DFT results

formula  symmetry  theory  result  experimental value
tetragonal NaZn₂AlSe₄  I4̄2m, #121  hybrid DFT (HSE06)  calculated direct gap Eg^dir 2.71 eV; calculated band gap including spin-orbit coupling 2.62 eV  -
tetragonal TlBO₂  P4₁, #76  DFT (r2SCAN)  mean atomic volume 16.1 Å³ per atom  volume 15.91 Å³/atom (diffraction)